DFT results

PBE predicts that a sheet of CdSe (cadmium selenide) has a mean nearest-neighbour distance of 2.768 Å, an out-of-plane distance between the outermost atoms of 3.260 Å, a lattice parameter a of 3.939 Å and a mean distance d_avg of the 5 nearest atoms from the Cd site of 2.816 Å.

MACE-MPA-0 (machine-learned potential) gives orthorhombic tridymite (silica) (space group C222_1) a volume per atom of 15.8 A^3/atom. As measured, it has a volume of 15.08 Å³/atom (diffraction).

SCC-DFTB (tight binding) predicts that hexagonal diamond silicon (space group P6_3/mmc) ((10-10) biaxial strain, ε = -1%) has a volume per atom of 20.1 A^3/atom. Experiment gives unstrained Si (Fd-3m) a volume of 20.02 Å³/atom (298 K, diffraction).

MACE-MPA-0 (machine-learned potential) gives ZnS2O5 (space group Pbcn) (remark: doubtful: it relaxed to a cell whose proportions differ from the given one's by over 8%) a volume per atom of 13.7 A^3/atom.

PBEsol predicts that CoAg (space group R-3m) (spins alternating (11-20) planes) has a volume per atom of 13.6 A^3/atom.

PBE predicts that CsP4F13 (space group I-4) (uniaxial [001] strain of -0.75%) has a mean strain normal to the load axis of 0.269 %.

PBEsol predicts that Ba2PbTiO6 (space group Pmm2) (uniaxial [100] strain of -3.6%) has an E_strain of 10.97 meV atom⁻¹ and a uniaxial stress (tension positive) of -5.831 GPa.

PBE gives RuRhAgAl (space group F-43m) a Debye temperature from elastic constants of 339.3 K.

PET-OMat-S (machine-learned potential) gives MoAl5 (space group P6_322) (uniaxial [0001] strain of -2%) an E_strain of 4.993 meV atom⁻¹ and a uniaxial stress (tension positive) of -5.129 GPa.

PBE predicts that ordered In0.5Al0.5N (space group Pmc2_1) ((001) biaxial strain, ε = +1.6%) has a lowest zone-centre optic mode frequency (negative when imaginary) of 94.65 cm^-1.

PBE gives Nb2PtPdSi2 (space group Pmn2_1) ((001) biaxial strain, ε = +3%) a density of states within about 0.4 eV of the Fermi energy of 0.559 states/eV per atom.

PBEsol predicts that MgZn5O6 (space group R3) has an E_form of -1.66 eV per atom.

SevenNet-l3i5+D3(BJ) (machine-learned potential) gives Zn4Ta2O9 (space group P-3c1) ((10-10) biaxial strain, ε = +3%) an E_strain of 13.12 meV atom⁻¹ and a mean in-plane stress σ∥ (positive = tensile) of 6.154 GPa.

PBE+D3(BJ) gives Nb2S2TeSe (space group R3m) (-0.75% biaxial strain in the (0001) plane) a volume per atom of 20.5 A^3/atom.

EAM (force field) predicts that CoPtNi (space group P3m1) has an elastic stiffness coefficient c44 of 53.80 GPa, an isotropic Poisson ratio (VRH) of 0.360, a longitudinal sound velocity vl (polycrystalline) of 4.317 km/s, a shear sound speed (polycrystalline) of 2.019 km/s and a Debye temperature from elastic constants of 293.9 K.

PBE predicts that CaMn2Sb2 (space group P-3m1) has a volume per atom of 25.7 A^3/atom.

PBEsol gives CSi7 (space group Amm2) (uniaxial [010] strain of -0.5%) a lattice parameter a of 3.636 Å, a length of lattice vector b of 7.328 Å, a c-axis length of 10.39 Å, a ρ of 2.502 g/cc, a mean nearest-neighbour distance of 2.138 Å and a minimum first-shell distance around C of 1.984 Å.

PBE gives ordered Mg0.5Zn0.5O (space group R3m) ((0001) biaxial strain, ε = +2%) (remark: without LO-TO splitting) a highest-frequency Γ mode without LO–TO splitting of 516 cm^-1.

HSE06@PBE predicts that BaSnN2C2S2Cl2 (space group Pm) (+1.6% biaxial strain in (001), no Poisson relaxation) (remark: doubtful: the step to a band edge, which was taken from another method's bands, may not hold here) has a computed direct gap Eg,dir of 3.824 eV.

PBE+U predicts that BaFeMn2O6 (space group C2/m) has a volume per atom of 12.2 A^3/atom.

LDA predicts that CaFCl (space group P6_3/mmc) ((11-20) biaxial strain, ε = +1%) has a computed direct gap Eg,dir of 5.186 eV.

SevenNet-0 (machine-learned potential) predicts that CaCu5-type LaCo5 has a volume per atom of 14.5 A^3/atom. Measurements on it find a volume of 14.96 Å³/atom (diffraction).

SevenNet-0 (machine-learned potential) predicts that NiCuAl (space group P3m1) has an incompressibility of 128 GPa.

WC gives HgMg3S3Se (space group P3m1) a computed VBM–CBM gap of 1.35 eV.

PBEsol predicts that ordered Hf0.25Zr0.75C (space group P4/mmm) ((001) biaxial strain, ε = +0.5%) has a density of states within about 0.2 eV of the Fermi energy of 0.148 states/eV per atom, an E_strain of 1.068 meV atom⁻¹ and a mean in-plane stress σ∥ (positive = tensile) of 2.757 GPa.

PET-OMAD-S (machine-learned potential) predicts that ordered W0.5Mo0.5N (space group Pmm2) (uniaxial [100] strain of -1.5%) has an E_strain of 2.680 meV atom⁻¹ and a uniaxial stress (tension positive) of -5.845 GPa.

PET-OMAD-S (machine-learned potential) gives GaInAsSb (space group P3m1) ((0001) biaxial strain, ε = +0.75%) an E_strain of 0.906 meV atom⁻¹ and a mean in-plane stress σ∥ (positive = tensile) of 0.696 GPa.

PBE+D3 gives GeSi2N4 (space group P2_1/m) (+1.6% biaxial strain in (001), no Poisson relaxation) an electron effective mass of 0.47 m0.

PBE gives Ba2SnTiO6 (space group P4/mmm) (+2% uniaxial strain along [100]) an E_strain of 3.308 meV atom⁻¹ and a uniaxial stress (tension positive) of 3.889 GPa.

r²SCAN gives a sheet of ordered MoS0.5Se1.5 (uniaxial strain of +4% parallel to the shortest primitive vector) (remark: doubtful) an ionization potential of 5.54 eV.

LDA gives HfTaNb2N4 (space group P2/m) (at 5 GPa) a density of states within about 0.2 eV of the Fermi energy of 0.368 states/eV per atom.

PBE+D3(BJ) gives W3VS7Se (space group P3m1) (+1% biaxial strain in the (0001) plane) a volume per atom of 17.7 A^3/atom.